First-principles data

* graphite (C) [P63/mmc], -4.5% uniaxial strain along [11-20]: LDA atomic volume 8.3 Å³/atom [experiment: unstrained C (P63/mmc): volume 8.82 Å³/atom (diffraction)]
* cubic Rb2Te: GGA-PBEsol bulk modulus B0 13 GPa
* RuMo [P-3m1, no. 164]: PET-OMAD-S (machine-learned potential) atomic volume 14.4 Å³/atom
* TiPt2Al [P4mm, no. 99]: PET-OMAD-S (machine-learned potential) lowest ω_opt(Γ) (< 0 if imaginary) 79.87 1/cm
* nickeline (NiAs), +0.75% uniaxial strain along [0001]: GGA-PBEsol lowest ω_opt(Γ) (< 0 if imaginary) 117.9 1/cm
* wurtzite BP: r²SCAN average electron effective mass 0.34 m_0 [experiment: BP (zincblende, F-43m): electron mass 0.67 m_e (300 K)]
* TlBiTeSe [C2/m]: rev-vdW-DF2 hole eff. mass (directional harmonic avg.) 0.137 m_0, enthalpy of mixing ΔH_mix from the R-3m end members TlBiSe2 and TlBiTe2 5.322 meV/atom
* NaCl-type ScSb, at 1.5 GPa: PET-OMAD-S (machine-learned potential) atomic volume 23.9 Å³/atom [experiment: ScSb (Fm-3m) at ambient pressure: volume 24.87 Å³/atom (diffraction)]